Computed values

With DFT (PBE), we obtain for W₂ReB₆ (tungsten rhenium boride) (space group Cmcm, orthorhombic) (spin-unpolarized) a shear modulus of 261 GPa and a Young's modulus of 615 GPa.
Calculations on spinel CdLu₂Se₄ (gap: HSE06, wavelength: 589, thickness: 500) with r²SCAN+rVV10 with independent particles and HSE06's gap yield an electronic permittivity by independent particles of 6.40.
Calculations on Ba₂H₂Te (space group I4/mmm, tetragonal) with r²SCAN+rVV10 yield an energy of formation of -1.25 eV per atom.
Calculations on PbSnO3 (space group Pnma) with r2SCAN meta-GGA yield a volume of 14.8 Å³ per atom. As measured, PbSnO3 (Fd-3m) has a volume of 15.39 Å³/atom (diffraction).
Calculations on B-type aluminium metaphosphate (space group P2₁/c, monoclinic) with DD-r²SCANH yield a calculated band gap of 11.03 eV.
With r²SCAN+U, we obtain for FeCaSi₂O₆ (space group C2/c, monoclinic) a volume of 11.3 Å³ per atom. Experiment gives FeCaSi2O6 (C2/c) a volume of 11.25 Å³/atom (diffraction).
Calculations on SrZn₂ intermetallic (space group Imma, orthorhombic) with r2SCAN meta-GGA yield a net moment of 0.00 μB per atom.
Calculations on CrMoF₅ (chromium molybdenum fluoride) (space group P1̄, triclinic) with r²SCAN+U yield an energy of formation of -2.64 eV per atom.
Calculations on Bi₂AgO₂I₃ (space group C222₁, orthorhombic) with r²SCAN+rVV10 yield an energy of formation of -0.81 eV per atom.
Calculations on KAg2BaO4 (space group P4/mmm) with r2SCAN meta-GGA yield a volume of 16.0 Å³ per atom.
With r2SCAN meta-GGA, we obtain for CoYPH (space group P4/nmm, tetragonal) a volume of 13.1 Å³ per atom.
Calculations on SrCaO2 (space group R-3m) with r²SCAN+rVV10 yield a calculated band gap of 3.81 eV.